DFT results

Calculations on NaLi2AgI4 [I-42m] with GGA-PBEsol yield an a of 6.600 Å, a c of 12.93 Å, a crystallographic density D_x of 3.846 g/cm^3, a mean nearest-neighbour (NN) spacing of 2.805 Å and a minimum distance between any two atoms of 2.767 Å. Calculations on Ga23GeSe12S12 [P31m] with r2SCAN+rVV10 (remark: doubtful) yield a largest on-site spin moment of 0.051 Bohr magnetons. Calculations on Hf2Zr3N4 [P-3m1] with SevenNet-l3i5 (machine-learned potential) yield a lowest Γ-point phonon frequency excluding acoustic modes (imaginary reported as negative) of 59.86 1/cm. With HSE, we obtain for arsenic incorporated on the selenium sublattice (site 3 of 3) in a sheet of ordered ZrS0.5Se1.5 (site fraction 1/18) a computed energy gap between occupied and unoccupied states of 0.000 eV. With HSE, we obtain for Zn5SeTe4 [Cm] a computed max. energy gap near E_F of 2.189 eV and a computed energy gap between occupied and unoccupied states of 2.189 eV. Calculations on V3Si5Ge [C2] with r²SCAN yield an electronic DOS in a window of about ±0.4 eV centered on the Fermi energy of 0.445 states/eV per atom and an E_mix (ref. VSi2 and VGe2, both P6422) of 17.67 meV per atom. With r²SCAN, we obtain for the (101) surface plane of Y2Sc4Sn3O2 [I4/mmm] (4.3 Å thick film) a WF of 2.9 eV. Calculations on CuAl2-type iron distannide with r²SCAN (remark: not the ground state) yield an a of 6.613 Å and a c of 5.302 Å. Experiment gives it a = 6.533, c = 5.32 Å (295 K, diffraction).